Calculated properties

According to PBEsol, Na2CaSiSe4 (space group I-42m) has a stiffness matrix element C44 of -2.18 GPa.
At the HSE06+D3 level, N (nitrogen) (space group Cmcm) (under uniaxial strain of +1.5% in the [010] direction) shows a theoretical E_g of 9.59 eV. In experiments on N2 (Pa-3), the optical gap is 8.5 eV (film, 6 K, VUV absorption).